Calculated properties

Ge2O6ScTa in Fm-3m, cubic, at 1.5 gigapascals | DFT (r2SCAN) | lattice constant a: 7.994 Å | density: 6.074 g/cm³ | mean distance to the nearest neighbour: 2.141 Å | shortest distance from O to its first shell of neighbours: 1.960 Å | longest distance from O to its first shell of neighbours: 2.038 Å | change in volume: -0.830 %
β-gallium(II) sulfide, (0001)-plane biaxial strain: +4.5% | HSE06@PBE | calculated band gap: 1.44 eV; vs lab value: unstrained GaS (layered hexagonal, P63/mmc): band gap 2.52 eV (photoconductivity spectroscopy)